Calculated properties

We ran HSE06 on Tl3TeBr (C2/m) (on the lattice of Tl3TeCl) and found that its calculated band-gap energy is 0.85 eV.
When Sr₂SnO₄ (Cmce) (at 10 GPa) is calculated with SCAN+rVV10, the calculated band-gap energy is 4.27 eV. In the lab, Sr2SnO4 (Cmce) at ambient pressure shows an optical gap of 4.6 eV (roughly, at an unstated temperature, by optical absorption).
When Sr₃CaO₄ (Pm3̄m) (-0.5% uniaxial deformation along [001]) is calculated with LAK, the calculated band-gap energy is 3.85 eV.
When SrCoIn2 (Cmcm) is calculated with r2SCAN, the calculated band-gap energy is 0.00 eV.